First-principles data

| compound | space group | system | theory | remark | result | measured |
|---|---|---|---|---|---|---|
| orthorhombic TaPt2 | Immm, no. 71 | at p = 6 GPa | r2SCAN-L | - | average volume per atom 15.7 Å³ per atom | TaPt2 (Cmcm) at ambient pressure: volume = 15.90 Å³/atom (diffraction) |
| tetragonal InAsO4 | I-4, no. 82 | - | MGGAC | - | calculated band-gap energy 3.97 eV | - |
| Li3ClIBr | Cc | - | DFT-r2SCAN | - | static dielectric constant ε_0 4.9 | - |
| Y2LaInO | P4/mmm | on the lattice of Y2ScInO | DFT-HSE06 | - | N(E) within ~0.2 eV of E_F 0.397 states/eV per atom | - |
| monoclinic Mg3CdO4 | C2/m, no. 12 | cell parameters taken from Mg3ZnO4 | DFT-HSE06 | - | calculated band-gap energy 4.60 eV | - |
| rhombohedral MgCdPt2O6 | R3, no. 146 | cell parameters taken from MgZnPt2O6 | r2SCANh | - | calculated band-gap energy 2.23 eV | - |
| tetragonal CuIn3Sb2Te2 | P-4m2, no. 115 | - | HISS | - | calculated lowest direct band-gap energy E_dir 0.899 eV | - |
| triclinic AgCuZnSiTe3Se | P1, no. 1 | - | DFT-HSE06 | - | enthalpy of formation -0.34 eV atom⁻¹ | - |
| orthorhombic ZnAlNO | Pca2_1, no. 29 | - | DFT-HSE06 | - | calculated lowest direct band-gap energy E_dir 3.685 eV | - |
| hexagonal MoP | P-6m2, no. 187 | shear strain of +3% between the [0001] and [11-20] directions | DFT-PBEsol | - | calculated band-gap energy 0.00 eV | unstrained MoP (P-6m2): band gap = 0 eV (a metal, no gap) |
| orthorhombic Tl2ICl | Amm2, no. 38 | (001) biaxial strain, ε = -0.5% | optB88-vdW | - | calculated lowest direct band-gap energy E_dir 1.722 eV | - |
| rhombohedral Cu3VSe3Te | R3m, no. 160 | - | DFT-PBEsol | - | hole conductivity effective mass (directional harmonic mean) 0.468 m₀; modulus of rigidity (Hill average) 23.43 GPa; modulus of elasticity (Hill average) 58.92 GPa; elastic stiffness constant C11 68.16 GPa; elastic stiffness constant C12 23.16 GPa | - |
| trigonal HfAlSi | P3_212, no. 153 | - | PET-OMat-S (machine-learned potential) | without LO-TO splitting | top zone-centre optical mode 318 cm⁻¹ | - |
| trigonal Sn3Ge2S10 | P-3m1, no. 164 | - | r2SCAN+rVV10 | without LO-TO splitting | top zone-centre optical mode 381 cm⁻¹ | - |
| Au5In | P-62m | - | SevenNet-0 (machine-learned potential) | doubtful: it relaxed to a cell whose proportions differ from the given one's by over 8% | enthalpy of formation -0.10 eV atom⁻¹ | - |
| cubic VCo2Zn | Fm-3m, no. 225 | - | TM | - | net magnetization 0.25 μ_B/atom | - |
| RbZnBiF6 | P312 | - | r2SCAN0 | - | calculated lowest direct band-gap energy E_dir 7.151 eV | - |
| Zr2TaSiC4 | P3m1 | +3% biaxial strain in the (11-20) plane | DFT-r2SCAN | - | lattice parameter along the a axis 3.465 Å; c 11.73 Å; theoretical density 6.144 g cm⁻³; avg. NN distance r_NN 2.063 Å; min. C–1NN distance 2.001 Å; maximum first-shell C–neighbour separation r_max 2.243 Å | - |
| tetragonal In3P2As | I-4m2, no. 119 | - | GFN1-xTB (tight binding) | - | frequency of the lowest Γ-point optical mode (negative values denote imaginary frequencies) 36.71 cm⁻¹ | - |
| tetragonal RbMg4Sb3 | P4/mmm, no. 123 | - | DFT-PBEsol | - | enthalpy of formation -0.47 eV atom⁻¹ | - |
| monoclinic Ag2HgGeSe3Te | Cm, no. 8 | at p = 3 GPa | DFT-r2SCAN | doubtful: the gap is so narrow that the bands may be crossed or inverted | calculated band-gap energy 0.10 eV | - |
| chalcopyrite CdGeP2 | - | - | DFT-HSE06 | - | average volume per atom 22.5 Å³ per atom | volume = 22.15 Å³/atom (diffraction) |
| BaPdGe3 | I4mm | -3% uniaxial strain along [110], other dimensions held | HISS | - | calculated band-gap energy 0.00 eV | - |
| BaSr2CaO4 | Cmmm | -1.6% biaxial strain in the (001) plane | DFT-HSE06 | - | calculated band-gap energy 4.18 eV | - |
| Cs2HgGeSe4 | I-42m | -1.2% uniaxial strain along [110] | DFT-r2SCAN | - | static dielectric constant ε_0 9.6 | - |
| LaCuIn | P63/mmc | - | AM05 | - | N(E) within ~0.2 eV of E_F 0.817 states/eV per atom | - |
| tetragonal CaMgCu | P4/nmm, no. 129 | - | DFT-PBEsol | - | elastic stiffness constant C33 62.42 GPa; elastic stiffness constant C44 21.51 GPa; direction-averaged Drude plasma frequency 5.554 eV; bare in-plane plasma frequency ω_p,ab 6.033 eV; Drude ħω_p (c-axis component) 4.442 eV; orientationally averaged ρλ figure of merit 11.27 10⁻¹⁶ Ω m² | - |
| trigonal Sn3Ge2Si3 | P3m1, no. 156 | at p = 1.5 GPa | GFN1-xTB (tight binding) | without LO-TO splitting | top zone-centre optical mode 378 cm⁻¹ | - |
| trigonal ZrMo2SiC4 | P3m1, no. 156 | - | HSE12 | - | average volume per atom 12.7 Å³ per atom | - |
| trigonal IrCu2Al3 | P-3m1, no. 164 | - | r2SCAN+SOC | - | calculated band-gap energy 0.00 eV | - |
| rhombohedral In3B2NAs4 | R3m, no. 160 | - | DFT-r2SCAN | - | theoretical density 5.769 g cm⁻³; avg. NN distance r_NN 2.177 Å; lattice parameter along the a axis 3.754 Å; c 48.10 Å; average In-site bond length (first coordination sphere) 2.387 Å | - |
| trigonal HfWGaC | P-3m1, no. 164 | - | DFT-PBEsol | - | average volume per atom 14.4 Å³ per atom | - |